La3Sn (Pm-3m): calculated and measured properties

Lattice constant a
- calculated, PBEsol: 4.945 Å
- calculated, PBE: 5.048 Å
- calculated, r2SCAN: 5.044 Å
- measured: 5.125 Å (diffraction)

Volume
- calculated, r2SCAN: 32.14 Å³/atom
- calculated, PET-MAD-S 1.6 (machine-learned potential): 32.34 Å³/atom
- calculated, r2SCAN+rVV10: 31.45 Å³/atom
- calculated, PET-OMAD-S (machine-learned potential): 30.17 Å³/atom
- calculated, r2SCAN+D3(BJ): 31.32 Å³/atom
- calculated, PW91: 32.15 Å³/atom
- calculated, MACE-MPA-0 (machine-learned potential): 32.09 Å³/atom
- calculated, PBE: 32.13 Å³/atom
- calculated, PET-OMat-S (machine-learned potential): 32.04 Å³/atom
- calculated, PBE+D3(BJ): 30.55 Å³/atom
- calculated, AM05: 30.48 Å³/atom
- calculated, PBEsol: 30.23 Å³/atom
- calculated, LDA: 30.27 Å³/atom
- measured: 33.65 Å³/atom (diffraction)